α-quartz silicon(IV) oxide by AM05 -> mean atomic volume 13.4 A^3/atom; vs lab value: volume 12.62 Å³/atom (diffraction)